B substituting for S in Co2AgS4 (I41/amd) (1 in 16) was studied in N12 (remark: doubtful: it includes the strain energy of another functional's geometry), where its substitution energy equals 2.03 eV.
The (11-20) surface of Al5As2Sb3 (R3m, no. 160) (8.4 Å thin film) was studied in SOGGA, where its calculated band gap equals 0.77 eV.
Within OFR2, a neutral Rh vacancy in Rh2Pt7 (P-31m) (27-atom cell, Rh-rich) (remark: doubtful: it includes the strain energy of another functional's geometry) is found to have a formation energy of 1.05 eV.
Within SevenNet-l3i5 (machine-learned potential), LaV6Sn6 (P6/mmm, no. 191) is found to have a lowest optical phonon at the zone centre (negative if imaginary) of 63.57 cm⁻¹.
Within r2SCAN, Ga12Al4AsN13P2 (Pm, no. 6) (closely spaced impurity pair) is found to have a shortest distance between the two As atoms of 3.290 Å.
CoSiGe (P4/nmm, no. 129) was studied in PBEsol, where its density of states within about 0.4 eV of the Fermi level equals 0.461 states/eV per atom.
A Ru-for-Si substitution in magnesium orthosilicate (Mg2SiO4) (Cmc21, no. 36) (1 in every 6 substituted) was studied in mBEEF, where its net spin moment of the cell equals 1.999 μB.
Within HSE06, a Fe-for-Pt substitution in PtIn6 (P4/mmm, no. 123) (1 in every 4 substituted) is found to have a substitution energy of 2.14 eV.
Within r2SCAN, a Ge-for-Al substitution in B2 cobalt aluminide (1 in every 16 substituted) is found to have a density of states within about 0.4 eV of the Fermi level of 0.529 states/eV per atom.
ScTiIrNi (F-43m, no. 216) was studied in PBEsol (remark: without LO-TO splitting), where its highest zone-center phonon equals 283 cm⁻¹.
A Ti-for-Sc substitution in L21 ScNi2Ga (1 in every 8 substituted) was studied in r2SCAN, where its density of states within about 0.4 eV of the Fermi level equals 0.635 states/eV per atom.
A Lu-for-Ca substitution in cubic CaAuBi (1 in every 8 substituted) was studied in HSE12s, where its density of states within about 0.4 eV of the Fermi level equals 0.197 states/eV per atom.
Fr4HgAsP (P21/m, no. 11) was studied in r2SCAN+D4+SOC (remark: doubtful: it includes the strain energy of another functional's geometry), where its energy of mixing from Fr4HgP2 and Fr4HgAs2 in the R-3m structure equals 0.344 meV/atom.
Within r2SCANh, orthorhombic bismuth(III) sulfide is found to have a calculated band gap of 2.26 eV. When it is measured, the optical gap is 1.26 eV (at room temperature, by diffuse reflectance, on a powder).
Sc4AsTe4 (I4/m) was studied in PBEsol, where its bulk modulus equals 55 GPa.
A Zn-for-Hg substitution in Cd2HgS3 (Cc, no. 9) (1 in every 6 substituted) was studied in evGW0@PBEsol, where its calculated widest gap near the Fermi level equals 1.106 eV and its calculated gap between filled and empty levels equals 1.106 eV.
Within r2SCAN, Mg4AgAu5InHg (P2/m, no. 10) is found to have a bulk modulus of 90 GPa.
Within PBEsol, Cu substituting for Ni (next to 5 Ge, 3 Ni, 1 Pd and 1 Si) in Pd4Ni4Ge5Si3 (Pm) (1 in 8) is found to have a density of states within about 0.4 eV of the Fermi level of 0.313 states/eV per atom.
Within r2SCAN, a Se-for-Cl substitution (18-fold site) in Ba7F12Cl2 (P-6, no. 174) (1 in every 4 substituted) is found to have a lattice constant a of 10.64 Å, a lattice constant c of 4.200 Å, a mean distance from the doped site to its 18 nearest neighbours of 3.533 Å and a change in volume per atom of 0.951 %.
Within AM05, La4As2TeS (Imma, no. 74) is found to have a density of states within about 0.4 eV of the Fermi level of 0.442 states/eV per atom.
Within HSE06, the (11-20) surface of Pd2NiSn4 (R-3m, no. 166) (10.5 Å thin film) is found to have a work function of 4.53 eV.
The (100) surface of Ni3Ge (I4/mmm, no. 139) (7.2 Å thin film) was studied in HISS, where its work function equals 4.78 eV.
Within LDA, a Ge-for-Si substitution (next to 2 Pd, 4 Pt and 2 Si) in PtPdSi2 (Pmc21, no. 26) (25% Ge doping) is found to have a density of states within about 0.4 eV of the Fermi level of 0.269 states/eV per atom.
A neutral Cu monovacancy (site 3 of 3) in Pd3Cu5 (Cmmm, no. 65) (32 atoms per supercell) was studied in r2SCAN, where its mean outward shift of the defect site's first shell of neighbours equals -0.021 Å and its largest shift of a host atom equals 0.112 Å.
A neutral In-on-Ga antisite (site 2 of 2) in In3Ga2Al2As7 (P1) (28-atom cell) was studied in PBEsol, where its calculated widest gap near the Fermi level equals 0.391 eV and its calculated gap between filled and empty levels equals 0.391 eV.
Mg4NbRh5 (P4/mmm, no. 123) was studied in HSE06, where its calculated band gap equals 0.00 eV.
bismuth pyrotitanate (Bi2Ti2O7) (C2/m, no. 12) was studied in PBEsol, where its hole mass (harmonic mean over directions) equals 2.067 m_e, its shear modulus (Hill average) equals 22.89 GPa, its Young's modulus (Hill average) equals 60.46 GPa, its Poisson's ratio (Hill average) equals 0.321 and its longitudinal speed of sound in a polycrystal equals 3.680 km/s.
The (11-20) surface of CaZnSbH (R3m, no. 160) (4.3 Å thin film) was studied in mBEEF, where its calculated smallest direct gap equals 2.057 eV.
Within HISS, the (110) surface of Pb4SnS5 (I4/m, no. 87) (19.7 Å thin film) is found to have an ionization energy of 4.41 eV.
Within PBEsol, a La-for-Ba substitution (site 1 of 2) in Ba3ScRu2O9 (P-3m1, no. 164) (1 in every 6 substituted) is found to have a lattice constant a of 5.664 Å, a lattice constant c of 6.922 Å, a mean distance from the doped site to its 12 nearest neighbours of 2.779 Å and a change in volume per atom of -0.623 %.
Within HSE06, a Ga-for-Ge substitution in SrMg6Ge2 (P4/mmm, no. 123) (1 in every 8 substituted) is found to have a density of states within about 0.4 eV of the Fermi level of 0.284 states/eV per atom.
The (100) surface of CaInO2Cl (C2/m) (5.4 Å film) was studied in LDA, where its ionization energy equals 6.83 eV.